According to PBE, CoNiSi4 in P4/mmm (-1% uniaxial strain along [001]) has a cell length a of 3.820 angstrom, a c lattice constant of 5.332 angstrom, a mass per unit volume of 4.908 g/cm³, a mean NN distance of 2.321 angstrom, a shortest Si–neighbor distance in the first coordination shell of 2.317 angstrom and a maximum first-shell bond length around silicon of 2.708 angstrom.
At the r2SCAN level, GeSc2Se2Te2 in I-4m2 shows a computed direct band gap of 0.824 eV.
At the rSCAN level, Ga2Pt in P4/mmm shows an average DOS within approximately ±0.2 eV of the Fermi level of 0.440 states/eV per atom and a mean carrier speed at the Fermi energy of 8.064 10⁵ m/s.
According to HSE06, CuAu-ordered GaP0.5As0.5 in P-4m2 has a computed energy gap of 1.82 eV. In experiments on GaP0.5As0.5 (alloy, F-43m), the band gap is 2.05 eV.
At the rev-vdW-DF2 level, MnBiS3 in C2/m shows an average of the 4 shortest interatomic distances from the Bi site of 2.822 angstrom.
At the PBE level, GaTaC2 in R3m shows a wavenumber of the lowest-lying optical phonon at the Brillouin zone centre (negative if imaginary) of 117.5 cm^-1.
According to PBE, Ni2HfMnO6 in R3 (remark: not the ground state) has a magnetization M of 0.41 μB per atom.
According to PBE+D3(BJ), MgSn2ZnO4 in P4/nmm (pressure: 1 GPa) has a m_e* of 0.43 m_e.
At the PET-OMAD-S (machine-learned potential) level, wurtzite MgO (lattice parameters set to ZnO values) shows a wavenumber of the lowest-lying optical phonon at the Brillouin zone centre (negative if imaginary) of 161.6 cm^-1.
According to LDA, VTa3Si4 in Pmm2 has a volume of 14.8 Å^3/atom.
According to r2SCAN, karrooite (MgTi2O5) (-1% (100) biaxial strain) has a cell length a of 3.769 angstrom, a lattice parameter b of 9.631 angstrom, a c lattice constant of 9.903 angstrom, a mass per unit volume of 3.696 g/cm³, a mean NN distance of 1.887 angstrom and a shortest O–neighbor distance in the first coordination shell of 1.807 angstrom. Measurements on MgTi2O5 (Cmcm) find a = 3.745, b = 9.728, c = 9.99 Å (diffraction, on the paper's own axes). Measurements on unstrained MgTi2O5 (Cmcm) find a density of 3.58 g/cm³.
At the PET-OMat-S (machine-learned potential) level, ScMoC2 in P63/mmc shows a shear modulus (VRH average) of 141.1 GPa, a Hill Young's modulus E_H of 348.7 GPa, a single-crystal elastic constant C11 of 433.5 GPa, a single-crystal elastic constant C12 of 87.30 GPa, a single-crystal elastic constant C13 of 147.6 GPa and a single-crystal elastic constant C33 of 348.0 GPa.